DFT results

Crystal; Space group; System; Method; Theoretical Eg^dir [eV]; experimental value
fcc Ar; Fm-3m, No. 225; pressurized to 4.5 GPa; HSE06+D3; 10.93; Ar (Fm-3m) at ambient pressure: band gap = 14.2 eV (exciton series limit in absorption and reflection)
K4Na2PBi; P-6m2, No. 187; fixed K4Na2AsBi cell; hybrid DFT (HSE06); 0.425; -
Cs2SrBe2F8; R-3m, No. 166; -; DFT (PBEsol); 7.087; -
KCO2H; Cmcm, No. 63; -; AM05; 4.382; -